DFT results

## Pt$_{2}$Cu$_{3}$Ga$_{2}$ (R3m, No. 160)
r²SCAN results
calculated E$_{gap}$: 0.0 eV

## RuIrO$_{4}$ (Cmmm, No. 65), ε = +3% along [010], all other strain components zero
optB88-vdW results
calculated E$_{gap}$: 0.0 eV

## Pb$_{2}$Si$_{5}$C (P3m1, No. 156)
vdW-DF-cx results
calculated E$_{gap}$: 0.0 eV

## Li3N (P6/mmm), -2.4% biaxial strain in the (0001) plane
GW (G0W0 from PBE) results
calculated E$_{gap}$: 1.8 eV
expt.: unstrained Li3N (P6/mmm): band gap 2.2 eV (300 K)

## Al$_{5}$PAs$_{3}$Sb (Imm2, No. 44), ordered Imm2 structure with 40% unlike-atom pairs
DD-RSH-CAM results
calculated E$_{gap}$: 1.7 eV

## MnAl$_{4}$ (I4/m, No. 87)
PBEsol+DMFT results
calculated E$_{gap}$: 0.0 eV

## C2H7N3O2 (P-1), +1.2% biaxial strain in the (010) plane
B3LYP results
calculated E$_{gap}$: 5.5 eV

## Rb4SiO4 (P-1)
HSE06@PBE results
calculated E$_{gap}$: 4.3 eV

## In$_{2}$Ti$_{2}$O$_{7}$ (C2/m, No. 12), (001) plane strained biaxially by +1%
HSE results
calculated E$_{gap}$: 4.8 eV

## HgZnSeTe (R3m, No. 160)
HSEsol results
calculated E$_{gap}$: 0.5 eV

## C$_{16}$H$_{11}$IO (P1, No. 1), at 1 GPa
DFT-LDA results
calculated E$_{gap}$: 1.9 eV

## Si$_{3}$As$_{4}$ (P$\bar{4}$3m, No. 215), uniaxial strain ∥ [111]: -1.5%
PBE0 results
calculated E$_{gap}$: 1.6 eV

## UIr (P2$_{1}$/c, No. 14), ε = +4.5% along [010], all other strain components zero
HSE results
calculated E$_{gap}$: 0.0 eV
expt.: unstrained UIr (P21/c): band gap 0 eV (a metal, no gap)

## Mg$_{2}$Zn$_{3}$Te$_{5}$ (Imm2, No. 44)
GGA-PBEsol results
calculated E$_{gap}$: 1.5 eV

## CsHg$_{2}$TlTe$_{4}$ (I222, No. 23)
HSE results
calculated E$_{gap}$: 1.8 eV

## Ni6Pd2Sn3Sb (Pmm2), -0.5% uniaxial strain along [001]
HSE results
calculated E$_{gap}$: 0.0 eV